Simulation summary

crystal  space group  system  functional  remark  result  measured
α-SrTa2O6  -  -  HSE06  without LO-TO splitting  maximum zone-center phonon frequency (no LO-TO splitting) 926 cm⁻¹  -
monoclinic MnCoGe2  P2_1  -  r2SCAN  -  volume per atom 13.0 Å^3/atom  -
MgMo3F20  P-1  -  r2SCAN+U+rVV10  -  crystallographic density D_x 3.65 g/cm³; energy relative to competing phases 54 meV atom⁻¹  -
Ir5Al4Si2  P-3m1  -  r2SCAN  -  crystallographic density D_x 12.18 g/cm³; energy relative to competing phases 69 meV atom⁻¹; cohesive energy (E_coh) 6.24 eV/atom; N(E_F) 0.10 per eV per atom  -
monoclinic Li3GaGeSe5  Cc  -  r2SCAN+rVV10  -  magnetic moment 0.00 μB per atom  -
tetragonal AgAu2TaTe4  P-42m  H interstitial  the study of a defect in HSE06 (with r2SCAN+rVV10's lattice and size correction)  -  donor ionisation energy E_C − E_D calculated with HSE06 1.33 eV; HSE06 acceptor ionisation energy of the defect, measured from the top of the valence band 0.34 eV; HSE06 ionization energy of the deepest defect level, measured from the nearer band edge 0.34 eV; formation energy of interstitial H⁺ at the valence band maximum (HSE06, relative to H2 gas) 1.65 eV  -
trigonal ThOs2P2  P3_221  -  HSE06  -  computed minimum direct band gap 0.72 eV; computed band gap with SOC 0.61 eV  -
wurtzite MgSe  -  -  G0W0 with spin-orbit coupling  -  computed energy gap 4.48 eV  MgSe (zinc blende, F-43m): band gap = 4.05 eV (300 K)
monoclinic Y11AgGa20O48  C2  -  r2SCANh  -  ΔE_f -2.69 eV/atom  -
Fe3Pd  Fm-3m  (311) surface  r2SCAN  -  surface energy σ 2.19 J/m^2  -
tetragonal NaGaSi2O6  I4_1/a  -  HSE06  -  computed energy gap 5.97 eV  -
cubic Rh2FeGa  Fm-3m  double counting: fixed, kelvin: 600  r2SCAN+DMFT at 600 K with a fixed double counting  -  magnetic-ion character at the poorer band edge in DMFT, set to 0 if gapless or if a wide band determines the gap 0.00 %  -
triclinic Bi2O3  P-1  -  r2SCAN  -  volume per atom 18.0 Å^3/atom  Bi2O3 (P-421c): volume = 16.88 Å³/atom (diffraction)
tetragonal B4As3P  I-42m  -  HSE06  -  ΔE_f -0.20 eV/atom  -
anorpiment (As2S3)  -  -  r2SCAN+rVV10  -  minimum eigenvalue of the hole effective-mass tensor 0.78 m_e; m_h* along the heaviest direction 3.17 m_e; abs(E_v↑ − E_v↓) 0.00 eV; energy separation between the highest and second-highest valence bands at the VBM k-point 0.54 eV  -
tetragonal ordered ZrSe0.5S0.5  P4_2/n  -  r2SCAN  -  volume per atom 22.9 Å^3/atom  -
triclinic Sr8Ca8Y7Ru8O45(BO3)  P1  -  r2SCAN  -  bulk modulus K 136 GPa  -
Mn7CrSi16O40  P1  -  r2SCAN+U  the magnetic order is undecided  maximum on-site magnetic moment 4.19 μ_B; magnetization 0.17 T; magnetic energy difference ΔE = E_other − E_FM (lowest-energy other order) -2 meV per magnetic atom  -
monoclinic ordered FeSb0.5As1.5  P2_1  -  r2SCAN+rVV10  -  magnetic moment 0.00 μB per atom  -
rhombohedral CaYbS2  R-3m  -  r2SCAN  -  ΔE_f -2.45 eV/atom  -
monoclinic Nb3O7  P2_1/m  -  r2SCAN+rVV10  -  maximum on-site magnetic moment 0.16 μ_B; magnetization 0.00 T; magnitude of the spin polarization at the Fermi level 0.00 %; magnetic energy difference ΔE = E_other − E_FM (lowest-energy other order) -4 meV per magnetic atom  -
Ca2BiSbO6  R3  -  r2SCAN  -  ΔE_f -2.26 eV/atom  -
LiIn5Se4S4  F-43m  -  r2SCAN+rVV10  -  bulk modulus K 58 GPa  -
trigonal La6ThTi4TcSb6O36  P321  -  r2SCAN  the magnetic order is undecided  maximum on-site magnetic moment 1.73 μ_B; magnetization 0.05 T; magnetic energy difference ΔE = E_other − E_FM (lowest-energy other order) -0.2 meV per magnetic atom  -
orthorhombic WNiPt  Ama2  -  r2SCAN  -  shear modulus 115 GPa; E 305 GPa  -
rhombohedral RhAuSn3  R3m  (0001)-oriented surface  learned potential, on a structure that it relaxed and DFT didn't  -  CO adsorption energy E_ads by machine-learned force field (MLFF-optimised geometry, not re-optimised with DFT) -0.73 eV  -
Sr6WO6F6  R-3  -  r2SCAN+rVV10  -  crystallographic density D_x 5.08 g/cm³; energy relative to competing phases 56 meV atom⁻¹; cohesive energy (E_coh) 5.81 eV/atom  -
rhombohedral Ba2LaN2  R-3m  -  r2SCAN+rVV10  -  magnetic moment 0.00 μB per atom  -
rhombohedral InSb2Te4  R-3m  -  r2SCAN+rVV10  -  barrier height for layer gliding 2.42 meV/Å²; sliding barrier ΔE_slide (larger value if there are two inequivalent gaps) 2.42 meV/Å²  -
orthorhombic OsSbP  Pmn2_1  -  r2SCAN  -  ΔE_f -0.28 eV/atom  -
LiZnSnSbO6  Pnn2  -  r2SCAN+rVV10  -  shear modulus 68 GPa; E 177 GPa  -
Mg6B14O26(SO4)  R3  -  r2SCAN  -  volume per atom 8.9 Å^3/atom  -